{"formula": "YGaCO", "sg": "R-3m", "xc": "DFT (PBEsol)", "volume [Å³ per atom]": 13.4}
{"formula": "Ga4P3Sb", "sg": "R3m", "xc": "GFN1-xTB (tight binding)", "volume [Å³ per atom]": 24.0}
{"formula": "Ba2AlTaO6", "sg": "Fm-3m", "xc": "vdW-DF3-opt2", "volume [Å³ per atom]": 12.8}
{"formula": "CdZnSe2", "sg": "R3m", "xc": "vdW-DF2", "volume [Å³ per atom]": 28.2}
{"formula": "Cs3NaS", "sg": "Pm-3m", "xc": "PET-MAD-S 1.6 (machine-learned potential)", "volume [Å³ per atom]": 64.3}
{"formula": "TiTe2", "sg": "R-3m", "xc": "r²SCAN+rVV10", "volume [Å³ per atom]": 28.2, "experimental value": "TiTe2 (P-3m1): volume = 26.76 Å³/atom (diffraction)"}
{"formula": "Ge3S4Se2", "sg": "P3m1", "xc": "rVV10", "volume [Å³ per atom]": 21.5}
{"formula": "Hg5S2Se2Te", "sg": "Imm2", "xc": "DFT-LDA", "volume [Å³ per atom]": 27.8}
{"formula": "Sc3PdGa3Ge2", "sg": "P-62m", "xc": "HSE12s+SOC", "volume [Å³ per atom]": 17.5}
{"formula": "Cd5Ag", "sg": "P4/mmm", "xc": "DFT (PBEsol)", "volume [Å³ per atom]": 19.9}
{"formula": "HgPbSe2", "sg": "P-4m2", "xc": "DFT (PBEsol)", "volume [Å³ per atom]": 33.6}
{"formula": "CdPb2I6", "sg": "C2/m", "xc": "rVV10", "volume [Å³ per atom]": 41.1}